DFT results

- zinc pyroarsenate in C2/m, #12: GGA-PBE cell length a 6.776 Å, b-axis length 8.612 Å, c lattice constant 4.875 Å, D_calc 4.740 g/cm³, average nearest-neighbor distance ⟨dNN⟩ 1.775 Å, cell angle beta (conventional cell) 104.8 degrees
- BaTa2V2O11 in R-3m, #166: PBE+U cell length a 5.626 Å, c lattice constant 28.51 Å
- ordered Hf0.5Ti0.5SiO4 in I-4m2, #119, biaxial ε∥ = +1.2%, (001) plane: GGA-PBE cell length a 6.578 Å, c lattice constant 5.918 Å, D_calc 5.324 g/cm³, average nearest-neighbor distance ⟨dNN⟩ 1.717 Å, shortest Hf nearest-neighbour distance 2.121 Å, maximum distance from Hf to its first-shell neighbors 2.252 Å
- Li6SiMoO8 in Pm, #6, biaxial ε∥ = +3%, (001) plane: GGA-PBE cell length a 5.162 Å, b-axis length 6.536 Å, c lattice constant 5.364 Å, D_calc 2.695 g/cm³, average nearest-neighbor distance ⟨dNN⟩ 1.803 Å, shortest Si nearest-neighbour distance 1.663 Å
- SnMoS2Se2 in P3m1, +1.6% biaxial strain in the (0001) plane: PBE+D3(BJ) cell length a 3.486 Å, c lattice constant 12.01 Å, D_calc 5.738 g/cm³, average nearest-neighbor distance ⟨dNN⟩ 2.566 Å, shortest S nearest-neighbour distance 2.476 Å, maximum distance from S to its first-shell neighbors 2.585 Å
- Fe2Co2PdPtMnNi in R3m, at 3 GPa: GGA-PBE cell length a 2.683 Å, c lattice constant 49.18 Å, D_calc 10.47 g/cm³, average nearest-neighbor distance ⟨dNN⟩ 2.513 Å, shortest Pd nearest-neighbour distance 2.658 Å, maximum distance from Pd to its first-shell neighbors 2.700 Å
- ordered AlSe0.5S0.5 in P-6m2, #187, biaxial ε∥ = +1.5%, (0001) plane: PBE+D3(BJ) cell length a 3.691 Å, c lattice constant 15.86 Å, D_calc 2.929 g/cm³, average nearest-neighbor distance ⟨dNN⟩ 2.397 Å, shortest Se nearest-neighbour distance 2.441 Å, maximum distance from Se to its first-shell neighbors 2.441 Å
- In5Ga3 in C2/m: GGA-PBEsol cell length a 10.58 Å, b-axis length 6.623 Å, c lattice constant 6.339 Å, D_calc 7.104 g/cm³, average nearest-neighbor distance ⟨dNN⟩ 3.120 Å, cell angle beta (conventional cell) 124.5 degrees
- ZnCuCo4S8 in F-43m, #216: GGA-PBE cell length a 9.557 Å, D_calc 4.726 g/cm³, average nearest-neighbor distance ⟨dNN⟩ 2.266 Å
- CoAg in P-6m2: GGA-PBE cell length a 2.716 Å, c lattice constant 4.595 Å, D_calc 9.437 g/cm³, average nearest-neighbor distance ⟨dNN⟩ 2.716 Å
- Mg2ZnO3 in P-6m2, #187, biaxial ε∥ = +1%, (0001) plane: r²SCAN cell length a 3.510 Å, c lattice constant 12.61 Å, D_calc 3.997 g/cm³, average nearest-neighbor distance ⟨dNN⟩ 2.027 Å, shortest Mg nearest-neighbour distance 2.027 Å, maximum distance from Mg to its first-shell neighbors 2.111 Å
- pre-perovskite PTO, +2% axial strain in the [001] direction: GGA-PBE cell length a 12.58 Å, c lattice constant 3.870 Å, D_calc 6.571 g/cm³, average nearest-neighbor distance ⟨dNN⟩ 1.931 Å, shortest Ti nearest-neighbour distance 1.775 Å, maximum distance from Ti to its first-shell neighbors 1.993 Å; vs experiment: unstrained PbTiO3 (I4/m): a = 12.385, c = 3.82 Å (293 K, synchrotron powder diffraction); unstrained PbTiO3 (P4mm): density 7.9 g/cm³ (single crystal)